Computed values

At the PET-MAD-S 1.6 (machine-learned potential) level, Cd2Zn3STe4 (R3m) shows an atomic volume of 29 Å^3/atom.
At the HISS+SOC level, In2Te (R-3m) shows a calculated bandgap energy of 0.0 eV.
According to HSEsol, Sr4As2HBr (R-3m) has a calculated minimum direct energy gap of 2.208 eV.
According to HSE06, Si6C3SnGe2 (Fmm2) has a heat of formation of 0.4 eV/atom.
At the r2SCAN level, CsRbAs2F8 (C2) (remark: doubtful) shows a m_h* (harmonic average over directions) of 7.096 m₀.
According to PBEsol, La2ZnGa (P4/mmm) has a lowest optical-branch frequency at the BZ center (negative for an imaginary mode) of 78.15 1/cm.
At the PBEsol level, PdGaO2 (R-3m) shows a density of states within about 0.2 eV of the Fermi energy of 0.120 states/eV per atom, a Voigt–Reuss–Hill shear modulus of 76.77 GPa, a Hill Young's modulus E_H of 202.6 GPa, an elastic constant C11 of 276.2 GPa, an elastic constant C12 of 110.7 GPa and an elastic constant C13 of 103.4 GPa.
At the rVV10 level, Zr3Sc3Ru2Pd4 (I4/mmm) (+1.6% biaxial strain parallel to (110)) shows an atomic volume of 19 Å^3/atom.
According to optB88-vdW, NiSb2 (Fm-3m) has a density of states within about 0.2 eV of the Fermi energy of 0.378 states/eV per atom, a mean magnitude of the group velocity on the Fermi surface of 5.792 10⁵ m/s, a Voigt–Reuss–Hill shear modulus of 16.59 GPa, a Hill Young's modulus E_H of 46.70 GPa, an elastic constant C11 of 149.7 GPa and an elastic constant C12 of 51.09 GPa.
According to PBEsol, TaAu3 (P4/mmm) has an atomic volume of 17 Å^3/atom.
At the SevenNet-l3i5 (machine-learned potential) level, scandium orthotantalate (ScTaO4) (I-4m2) shows a Voigt–Reuss–Hill shear modulus of 51.15 GPa, a Hill Young's modulus E_H of 139.7 GPa, a VRH Poisson's ratio of 0.366, a polycrystalline longitudinal sound velocity of 6.385 km/s, a polycrystalline shear wave velocity of 2.938 km/s and a Debye temperature from elastic wave velocities of 413.5 K.
At the MGGAC level, RbTlSe (R3m) shows a calculated minimum direct energy gap of 2.184 eV.
According to r2SCAN, corundum vanadium trioxide (R-3c) (+1% biaxial strain parallel to (11-20)) (remark: doubtful) has a lowest optical-branch frequency at the BZ center (negative for an imaginary mode) of 163.3 1/cm.
According to r2SCAN0, LaTeF (P-6m2) has a calculated bandgap energy of 2.3 eV.
At the HSE06 level, Cs2RbAsF6 (Fm-3m) (uniaxial strain ∥ [110]: -0.8%) shows a lowest optical-branch frequency at the BZ center (negative for an imaginary mode) of -78.38 1/cm.
At the r2SCAN level, W3Fe5 (P4/mmm) (remark: without LO-TO splitting) shows a highest-frequency Γ mode without LO–TO splitting of 311 1/cm.
At the rVV10 level, HfVSnS6 (R3) shows a density of states within about 0.2 eV of the Fermi energy of 0.344 states/eV per atom.
As measured, Cs2NaInF6 (Fm-3m) has a volume of 17.65 Å³/atom (diffraction). According to SevenNet-l3i5 (machine-learned potential), Cs2NaInF6 (Fm-3m) has an atomic volume of 19 Å^3/atom.
At the PBEsol level, Sr2ScTaO6 (R-3) shows a total (electronic + ionic) dielectric constant of 49.
At the r2SCAN level, BeInAlSeS3 (P1) shows an atomic volume of 22 Å^3/atom.
At the PBEsol level, TlSbF4 (C2) (+2% biaxial (001) strain at constant perpendicular cell length) (remark: doubtful: it relaxed to a cell whose proportions differ from the given one's by over 8%) shows a calculated bandgap energy of 4.1 eV.
At the r2SCAN+D3(BJ) level, HfTeS4 (C2/m) shows an atomic volume of 24 Å^3/atom.
At the r2SCAN level, Sc3P2Se (Immm) shows a density of states within about 0.2 eV of the Fermi energy of 0.290 states/eV per atom.
According to PET-OMAD-S (machine-learned potential), ordered Sc0.5Ga0.5N (Cm) (uniaxial strain ∥ [010]: +2%) (remark: without LO-TO splitting) has a highest-frequency Γ mode without LO–TO splitting of 684 1/cm.